γ-silicon nitride, -1.6% isotropic strain within the (001) plane by GGA-PBEsol → density 4.103 g/cm³, mean distance to the nearest neighbour 1.789 Å, shortest distance from N to its first shell of neighbours 1.762 Å, longest distance from N to its first shell of neighbours 1.890 Å, strain normal to the (001) plane 1.150 %; vs expt.: unstrained Si3N4 (γ (cubic spinel), Fd-3m): density 4.012 g/cm³ (polycrystal)
WPI, 2D sheet, using the WPBr cell parameters by GGA-PBEsol (remark: doubtful: the gap is so narrow that the bands may be crossed or inverted) → theoretical band gap 0.08 eV
Na2PdC2 [P-3m1, trigonal] by r²SCAN → theoretical smallest direct gap 1.001 eV; vs expt.: smallest direct gap 2.09 eV (powder, diffuse reflectance)
ordered HfSn0.5Si0.5O4 [I-4m2, tetragonal] by GGA-PBE → formation energy -2.75 eV per atom